Calculated properties

Formula & Space group & Case & Functional & Result & experiment \\
\hline
rock-salt strontium telluride & Fm$\bar{3}$m & +2.4% biaxial strain parallel to (110) & PBE & volume per atom 39.2 Å^3/atom & - \\
zinc-blende cadmium telluride & - & - & mBJ & directionally averaged hole effective mass (harmonic mean) 0.302 m₀ & hole mass = 0.63 m_e \\
ordered Sc$_{0.5}$In$_{0.25}$Al$_{0.25}$N & R3m & - & PBEsol & ε(0) 38.0 & - \\
half-Heusler TiPtGe & F-43m & - & LAK & volume per atom 18.0 Å^3/atom & - \\
ScAlN2 & R3m & - & PET-OMAD-S (machine-learned potential) & G$_{VRH}$ 63.72 GPa; VRH-averaged elastic modulus E 169.1 GPa; elastic stiffness coefficient c$_{11}$ 271.6 GPa; elastic stiffness coefficient c$_{12}$ 107.7 GPa; elastic stiffness coefficient c$_{13}$ 97.01 GPa; elastic stiffness coefficient c$_{33}$ 324.3 GPa & - \\
AlB2-type scandium diboride & - & +0.75% shear deformation between [11$\bar{2}$0] and [1$\bar{1}$00] & WC & electronic DOS in a window of about ±0.2 eV centered on the Fermi energy 0.307 states/eV per atom; Fermi-surface average of v$_F$ 6.031 10⁵ m/s & - \\
Al$_2$C$_2$Ca & P$\bar{3}$m1 & - & PBE & conduction-band effective mass 0.39 m₀ & - \\
BaF$_8$Pb$_3$ & Pm$\bar{3}$m & - & PBEsol & conduction-band effective mass 1.01 m₀ & - \\
antifluorite sodium sulfide & - & -1% biaxial strain parallel to (001) & HSE06@PBE & calculated band gap E$_g$ 3.54 eV & - \\
hexagonal close-packed lanthanum & - & -1.5% biaxial strain parallel to (10$\bar{1}$0) & r²SCAN & electronic DOS in a window of about ±0.2 eV centered on the Fermi energy 1.719 states/eV per atom; isotropically averaged Drude plasma energy 4.981 eV; ⟨ρλ⟩ (orientational average) 9.458 10⁻¹⁶ Ω m²; energy relative to the unstrained structure 2.622 meV per atom; mean in-plane normal stress in the tension-positive convention -0.788 GPa & - \\
zinc-blende GaAs & F-43m & at 2 GPa & GFN1-xTB (tight binding) & volume per atom 23.3 Å^3/atom & GaAs (F-43m) at ambient pressure: volume = 22.59 Å³/atom (diffraction) \\
CHfPTi & P3m1 & - & revTPSS & electronic DOS in a window of about ±0.2 eV centered on the Fermi energy 0.580 states/eV per atom; Fermi-surface average of v$_F$ 3.004 10⁵ m/s & - \\